Pb5Ge4Sn [Imm2]
functional: DFT-PBEsol
energy of formation: 0.26 eV per atom

cubic Ag3PO4, uniaxial strain ∥ [001]: +1.6%
functional: DFT-PBEsol
onset of strong absorption (10 per μm): 3.575 eV
reflectance at 589 nm: 15.45 %
refractive index at 589 nm: 2.276
extinction coefficient at 589 nm: 0.187
refractive index at 193 nm: 1.810
extinction coefficient at 193 nm: 0.974
experimental value: unstrained Ag3PO4 (P-43n): refractive index = 1.975 (powder, at 589 nm, grain immersion in index oils)

CuBa2Fe2N3 [C2/c]
functional: DFT-PBEsol
volume: 16.1 Å³ per atom

MgAu5Ag2 [I4/mmm]
functional: PET-OMAD-S (machine-learned potential)
shear modulus (Hill average): 36.75 GPa
Young's modulus (Hill average): 100.7 GPa
elastic constant C11: 166.4 GPa
elastic constant C12: 110.0 GPa
elastic constant C13: 110.8 GPa
elastic constant C33: 165.7 GPa

Ru4CuAl5 [P4/mmm], -1.5% uniaxial strain along [100]
functional: DFT (r2SCAN)
density of states within about 0.2 eV of the Fermi level: 0.569 states/eV per atom
energy relative to the unstrained cell: 2.088 meV/atom
uniaxial stress, positive in tension: -3.464 GPa

Ba3CoNb2O9 [P-3m1]
functional: DFT-PBEsol
calculated band gap: 0.00 eV

CrNbCN [P4/mmm], +0.8% biaxial strain in the (001) plane
functional: DFT-PBEsol
net moment: 0.00 μB per atom

Mg5BeNiS8 [Immm]
functional: DFT-PBEsol
remark: without LO-TO splitting
top optical phonon: 411 cm⁻¹

Hf3Fe2Ni [I4/mmm], ordered I4/mmm structure with 67% unlike-atom pairs
functional: DFT-PBEsol
bulk modulus: 180 GPa

KAc2OsSe6 [Fm-3m]
functional: BEEF-vdW
remark: doubtful: the run may have ended in a false, metastable or unconverged electronic or spin state
net moment: 0.00 μB per atom

PbGe9 [I-4m2]
functional: MACE-MPA-0 (machine-learned potential)
elastic constant C44: 34.47 GPa
Poisson's ratio (Hill average): 0.291
longitudinal speed of sound in a polycrystal: 4.184 km/s
transverse speed of sound in a polycrystal: 2.271 km/s
elastic Debye temperature: 258.1 K

C10H10Br2N2Pd [C2/m]
functional: PBEsol+DMFT
calculated band gap: 2.28 eV

CdIn2SiO6 [R3], +4.5% [0001] uniaxial strain, lateral dimensions fixed
functional: rMS-RPBEl
remark: doubtful
hole mass (harmonic mean over directions): 2.406 m_e

TiMo2Al2 [P4/mbm]
functional: hybrid DFT (HSE06)
volume: 15.3 Å³ per atom

Ba2VO3H [Immm], at 6 GPa
functional: r2SCAN+rVV10
net moment: 0.00 μB per atom

CsLi2I3 [P-4m2]
functional: DFT-PBEsol
bulk modulus: 15 GPa